{"formula": "TaGaCoS5", "sg": "P3m1", "xc": "r2SCAN+rVV10", "volume per atom [Å³/atom]": 18.4}
{"formula": "V2Hf6Ge", "sg": "P63/mmc", "xc": "DFT-r2SCAN", "volume per atom [Å³/atom]": 19.8}
{"formula": "CdHg2Te2S", "sg": "Cmc21", "xc": "r2SCAN+rVV10", "volume per atom [Å³/atom]": 31.2}
{"formula": "Co9Si4B2", "sg": "I-42m", "xc": "DFT-r2SCAN", "volume per atom [Å³/atom]": 9.9}
{"formula": "Cu3LaO6", "sg": "P4/mmm", "xc": "DFT-r2SCAN", "volume per atom [Å³/atom]": 11.2}
{"formula": "Pb4Sr12Po3Te13", "sg": "R-3m", "xc": "r2SCAN+rVV10", "volume per atom [Å³/atom]": 36.8}
{"formula": "Sr5GeAs2", "sg": "P-1", "xc": "DFT-HSE06", "volume per atom [Å³/atom]": 33.7}
{"formula": "MgCu3Si4O12", "sg": "P21", "xc": "r2SCAN+U", "volume per atom [Å³/atom]": 10.7}
{"formula": "RhCoSr", "sg": "P4/nmm", "xc": "DFT-r2SCAN", "volume per atom [Å³/atom]": 22.2}
{"formula": "Ir4Mn3Ge", "sg": "P-6m2", "xc": "DFT-r2SCAN", "volume per atom [Å³/atom]": 14.1}
{"formula": "Co3Mn2Si", "sg": "Cmmm", "xc": "DFT-r2SCAN", "volume per atom [Å³/atom]": 11.2}
{"formula": "chalcopyrite copper iron sulfide", "xc": "DFT-r2SCAN", "volume per atom [Å³/atom]": 18.0, "measured": "volume 18.22 Å³/atom (diffraction)"}